With DFT (r2SCAN), we obtain for the (100) face of tetragonal Rb<sub>2</sub>CdCl<sub>4</sub> (space group No. 139) (slab thickness = 10.4 Å) a calculated bandgap energy of 3.9 eV. Calculations on hexagonal ordered Si<sub>0.5</sub>Ge<sub>0.5</sub>O<sub>2</sub> (space group No. 186) with revPBE+D3(BJ) (remark: doubtful: the cell and its end members may not have kept one structure) yield a ΔE<sub>mix</sub> vs. P63/mmc SiO<sub>2</sub> and P63/mmc GeO<sub>2</sub> of 8.540 meV/atom. Calculations on the (110) face of chalcopyrite CuInSe<sub>2</sub> (space group No. 122) (slab thickness = 4.1 Å) with DFT-PBEsol yield an ionization energy of 5.3 eV. When CuInSe2 (I-42d) is measured, the ionisation energy is 5.65 eV (single crystal, (011) face, photoelectron spectroscopy). Calculations on the (100) face of orthorhombic ordered KCl<sub>0.6</sub>Br<sub>0.4</sub> (space group No. 71) (slab thickness = 6.7 Å) with DFT-PBEsol yield an E<sub>surf</sub> of 0.3 J/m^2. With PET-OMAD-S+D3(BJ) (machine-learned potential), we obtain for the (110) face of B3 ZnO (slab thickness = 6.5 Å) an E<sub>surf</sub> of 1.4 J/m^2. With DFT-PBEsol, we obtain for W on the Hf site in hexagonal HfTa<sub>2</sub>NbN<sub>4</sub> (space group No. 187) (1 out of 4) a lattice parameter a of 2.969 Å, a lattice parameter c of 11.05 Å, a mean dopant–neighbour distance over the 6 closest atoms of 2.197 Å and a relative change in volume per atom of -0.817 %. With DFT-PBEsol, we obtain for the (111) face of face-centered cubic Sn (slab thickness = 5.6 Å) a DOS near E<sub>F</sub> (about ±0.2 eV) of 0.396 states/eV per atom. Calculations on a 2D form of trigonal VS<sub>2</sub> (space group No. 164) (3-layer slab) with PBE+D3(BJ) yield a vacuum work function of 5.5 eV. With DFT-PBEsol, we obtain for trigonal ordered Mg<sub>0.5</sub>Zn<sub>0.5</sub>O (space group No. 156) a lattice parameter a of 3.267 Å and a lattice parameter c of 5.131 Å. Calculations on the (11-20) face of hexagonal LiCl (space group No. 186) (slab thickness = 13.7 Å) with DFT-PBEsol yield an electron affinity (EA) of 1.8 eV. With DFT (LDA), we obtain for orthorhombic NaLi<sub>2</sub>N<sub>3</sub>O<sub>6</sub> (space group No. 44) (remark: doubtful) a hole effective mass (harmonic mean over directions) of 2.826 m_e. Calculations on WMo3SeTe7 (space group Pm) with PBE+D3(BJ) yield an E<sub>form</sub> of -0.2 eV atom⁻¹. Calculations on Zn substituting for Al (next to 4 Al, 2 Cu and 6 Ti) in Ti2CuAl3 (space group Cm) (16.7% Zn) with DFT-PBEsol yield a DOS near E<sub>F</sub> (about ±0.4 eV) of 0.776 states/eV per atom. Calculations on S on the P site (site 2 of 2) in orthorhombic B<sub>5</sub>P<sub>3</sub>As<sub>2</sub> (space group No. 44) (1 out of 9) with DFT (LDA) (remark: doubtful: it includes the strain energy of another functional's geometry) yield a substitutional energy of 1.6 eV. With PET-OMat-S (machine-learned potential), we obtain for a neutral In vacancy in Ag2InSn (space group P4/mmm) (32-atom cell, from the pure elements) a defect formation energy of 0.3 eV. Calculations on monoclinic ordered CdSe<sub>0.5</sub>S<sub>0.25</sub>Te<sub>0.25</sub> (space group No. 6) with DFT-PBEsol yield a B<sub>0</sub> of 52 GPa. With DFT-PBE, we obtain for B on the Al site in trigonal Al<sub>2</sub>Cu (space group No. 164) (1 out of 18) a substitutional energy of 2.2 eV. Calculations on the (010) surface of Fe5CoNi2 (space group Cmm2) (7.7 Å film) with DFT-PBEsol yield a DOS near E<sub>F</sub> (about ±0.2 eV) of 1.042 states/eV per atom, a DOS spin polarization near E<sub>F</sub> of -43.55 % and a largest on-site spin moment of 2.858 μB. Calculations on tetragonal SnSi<sub>2</sub>Ge<sub>3</sub> (space group No. 119) with DFT-PBE (remark: doubtful: the gap is so narrow that the bands may be inverted) yield an average electron effective mass of 0.11 m_e. With DFT (LDA), we obtain for Pd on the Ir site (site 2 of 5) in orthorhombic Ir<sub>5</sub>Co<sub>3</sub>Al<sub>8</sub> (space group No. 38) (with 20% palladium) a lattice parameter a of 2.916 Å, a unit cell dimension b of 5.805 Å, a lattice parameter c of 23.60 Å, a mean dopant–neighbour distance over the 8 closest atoms of 2.579 Å and a relative change in volume per atom of 0.544 %. With DFT-PBEsol, we obtain for tetragonal ThBiSe (space group No. 129) a cell volume per atom of 27 Å³ per atom. With hybrid DFT (HSE06), we obtain for a sheet of MoSeTe (remark: doubtful) an ionization energy of 5.9 eV. With DFT-PBEsol, we obtain for orthorhombic Na<sub>4</sub>Cu<sub>2</sub>Ti<sub>2</sub>S<sub>7</sub>Cl (space group No. 25) (mid pair) a minimum Cl–Cl separation of 4.015 Å. Calculations on tetragonal Cs<sub>2</sub>CdCl<sub>3</sub>F (space group No. 107) with PBE+D3(BJ) yield a highest zone-center phonon frequency of the computed cell of 345.9 1/cm. Calculations on a neutral Sc vacancy (site 1 of 2) in Sc3AlN4 (space group R-3m) (32-atom cell) with DFT-PBEsol (remark: doubtful: the moment doesn't fit the electron count, so bands are partly filled on this k-mesh) yield a total spin moment m<sub>s</sub> of the cell of 0.502 μB and a largest on-site spin moment of 0.057 μB. Calculations on tetragonal RhCuAl<sub>4</sub> (space group No. 97) with PET-OMAD-S (machine-learned potential) yield an isotropic shear modulus μ (Hill approximation) of 17.28 GPa, an aggregate Young's modulus Y (VRH) of 49.37 GPa, an elastic tensor component C<sub>11</sub> of 136.8 GPa, an elastic tensor component C<sub>12</sub> of 134.0 GPa, an elastic tensor component C<sub>13</sub> of 77.77 GPa and an elastic tensor component C<sub>33</sub> of 179.0 GPa. Calculations on the (100) surface of CaFe2PAs (space group I4mm) (7.7 Å film) with DFT-PBEsol yield a vacuum work function of 4.1 eV. Calculations on the (10-10) face of trigonal Ti<sub>3</sub>CN<sub>2</sub> (space group No. 164) (slab thickness = 10.4 Å) with PET-OMat-S (machine-learned potential) yield an E<sub>surf</sub> of 3.0 J/m^2. With rVV10, we obtain for a sheet of PbBr2 (space group P3m1) (1 layer) an electron affinity (EA) of 4.5 eV. Calculations on SiO2 (space group P6322) with DFT (r2SCAN) yield a calculated largest E<sub>g</sub> near the Fermi energy of 6.059 eV and a calculated energy gap between occupied and unoccupied states of 6.059 eV. As measured, SiO2 (quartz, P3121) has a band gap of 9.0 eV (approximate). Calculations on Ti2Nb2CN3 (space group Pmmm) with DFT-PBEsol yield a DOS near E<sub>F</sub> (about ±0.4 eV) of 0.412 states/eV per atom. Calculations on a 2D form of monoclinic Sb<sub>6</sub>SSe<sub>4</sub>Te<sub>4</sub> (space group No. 8) (number of layers: 1) with HSE06@PBE (remark: doubtful) yield an ionization energy of 5.4 eV.